According to r2SCAN+D3(BJ), Mo2S5SeTi (P3m1, No. 156) has a calculated band gap E_g of 0.00 eV.
At the DFT (PBEsol) level, C3Mg2 (C2/m, No. 12) shows an elastic Debye temperature θ_D of 754.3 K.
At the hybrid DFT (HSE06) level, Be2Cd3STe4 (Imm2, No. 44) shows a formation enthalpy of -0.58 eV per atom.
At the hybrid DFT (HSE06) level, CuF6Ge (P-1, No. 2) (-1% biaxial strain in the (001) plane) shows a unit cell dimension a of 4.945 Å, a b of 5.106 Å, a c-axis length of 5.216 Å, a volumetric mass density of 4.195 g cm⁻³, a mean NN distance of 1.813 Å and a shortest center-to-vertex distance in the Cu coordination polyhedron of 1.936 Å.
According to DFT (PBEsol), BeCl5CsMg (P1, No. 1) has a lowest Γ-point phonon frequency excluding acoustic modes (imaginary reported as negative) of 33.32 cm⁻¹.
According to TPSS, BaSSeTe (Pmm2, No. 25) has a calculated band gap E_g of 0.00 eV.
At the optB88-vdW level, Hf2PdPt (Cmmm, No. 65) shows a density of states within about 0.2 eV of the Fermi energy of 0.911 states/eV per atom and an avg. Fermi velocity v_F of 5.172 10⁵ m/s.
According to TPSS, RbMgBi (P4/nmm) has an effective mass of electrons of 0.07 m0.
At the DFT (r2SCAN) level, TaV2 Laves phase (Fd-3m, No. 227) (+1.6% biaxial strain in the (111) plane) (remark: without LO-TO splitting) shows a highest Γ-point phonon frequency of 354 cm⁻¹.
According to DFT (PBEsol), F6HfTa (Fm-3m, No. 225) (remark: doubtful: a missing or small moment may come from starting with too little spin, or none) has a density of states within about 0.2 eV of the Fermi energy of 0.985 states/eV per atom, an elastic constant C11 of 280.9 GPa, an elastic constant C12 of 19.88 GPa and an elastic constant C44 of -12.27 GPa.
According to DD-RSH-CAM, AgAuO4Sr2 (C2/m, No. 12) (-0.5% biaxial strain in the (100) plane) has a calculated minimum direct energy gap of 2.290 eV.
According to DFT (r2SCAN), GaAl2As3 (C222) has a formation enthalpy of -0.57 eV per atom.
At the DFT (r2SCAN) level, Cu2LiS4Sb (I-4, No. 82) shows a formation enthalpy of -0.55 eV per atom.
At the DFT (r2SCAN) level, BiBr2Ca4P (P2/m, No. 10) (remark: doubtful) shows an effective mass of electrons of 0.41 m0.
According to DFT (r2SCAN), AgKTe (P-6m2, No. 187) has a volume per atom of 32.4 Å³/atom.
According to r2SCAN+SOC, CaGaPt2Sr (Imm2, No. 44) has a density of states within about 0.2 eV of the Fermi energy of 0.360 states/eV per atom.
According to PET-MAD-S 1.6 (machine-learned potential), GaAl2N2P (Cm) has a formation enthalpy of -0.88 eV per atom.
According to PBEsol+D3, InAlN2 (P3m1) (at 6 GPa) has a volume per atom of 12.3 Å³/atom.
At the hybrid DFT (HSE06) level, MgLaCu2 (Fm-3m) shows a volume per atom of 20.9 Å³/atom.
According to hybrid DFT (HSE06), BIBO (B3BiO6) has a calculated band gap E_g of 5.27 eV. In the lab, it shows a band gap of 4.55 eV (single crystal).
At the DFT (r2SCAN) level, davemaoite (CaO3Si) (Pm-3m, No. 221) (+2% uniaxial strain along [001], other dimensions held) shows an E(ε) − E(0) of 4.160 meV atom⁻¹ and a uniaxial stress (+ tensile, − compressive) of 7.080 GPa.
At the PET-OMat-S (machine-learned potential) level, RuNi3 (I4/mmm) shows a B_0 of 197 GPa.
At the DFT (PBEsol) level, Al3AsP2 (C2/m, No. 12) shows a volumetric mass density of 2.757 g cm⁻³, a mean NN distance of 2.346 Å, a unit cell dimension a of 13.44 Å, a b of 3.905 Å, a c-axis length of 11.19 Å and a conventional unit-cell parameter β of 116.6 deg.
According to PET-MAD-S 1.6 (machine-learned potential), BeZnS2 (Pmc21) has an elastic Debye temperature θ_D of 478.8 K.
According to DFT (r2SCAN), Nb2PtTi (Ama2, No. 40) has a unit cell dimension a of 5.136 Å, a b of 7.244 Å, a c-axis length of 7.223 Å, a volumetric mass density of 10.60 g cm⁻³ and a mean NN distance of 2.626 Å.
According to DFT (r2SCAN), TiCu2Al (P4/mmm) has a density of states within about 0.2 eV of the Fermi energy of 0.766 states/eV per atom and an avg. Fermi velocity v_F of 3.520 10⁵ m/s.
According to PET-MAD-S 1.6 (machine-learned potential), Nb3Au (Pm-3n) (-0.5% biaxial strain in the (110) plane) has an E(ε) − E(0) of 0.360 meV atom⁻¹ and a ⟨σ_∥⟩ (tension positive) of -0.644 GPa.
According to DFT (r2SCAN), CdMg2O4Zn (Amm2, No. 38) has a harmonic mean of the directional hole effective masses of 1.025 m0.
At the revTPSS level, Ag3AuSeTe (R3, No. 146) (+0.8% biaxial strain in the (0001) plane) shows an E(ε) − E(0) of 0.767 meV atom⁻¹ and a ⟨σ_∥⟩ (tension positive) of 0.703 GPa.
At the DFT (PBEsol) level, La5O9Y (P31m, No. 157) shows a lowest Γ-point phonon frequency excluding acoustic modes (imaginary reported as negative) of 65.32 cm⁻¹, a mean clamped-ion dielectric constant of 4.842, a polarization-averaged long-wavelength refractive index of 2.200 and a birefringence (n_e − n_o) of -0.021.
At the r2SCAN+D3(BJ) level, HgSTe4Zn4 (R3m, No. 160) (+1% uniaxial strain along [1-100]) shows a calculated band gap E_g of 0.23 eV.
According to PBEsol+SOC, AlAsGa4P4 (Imm2, No. 44) has a formation enthalpy of -0.42 eV per atom.